formula & symmetry & functional & elastic stiffness constant C$_{33}$ [GPa] & elastic stiffness constant C$_{44}$ [GPa] & elastic stiffness constant C$_{66}$ [GPa] & experiment \\
\hline
zinc aluminate spinel & Fd$\bar{3}$m, no. 227 & PBEsol & 291 & 139 & 139 & C44 = 139 GPa (spinel, single crystal, 298 K, Brillouin scattering) \\
La3S4 & I-43d & revPBE+D3 & 137 & 35.8 & 35.8 & - \\
tetragonal thulium(III) phosphate (TmPO$_{4}$) & I4$_{1}$/amd, no. 141 & r²SCAN & 403 & 87.6 & 23.3 & C44 = 67 GPa (zircon, earlier measurement), C66 = 16 GPa (zircon, earlier measurement) \\
rock salt potassium bromide & - & rev-vdW-DF2 & 40.7 & 5.0 & 5.0 & C44 = 5.2 GPa (NaCl structure, single crystal, 77 K, adiabatic) \\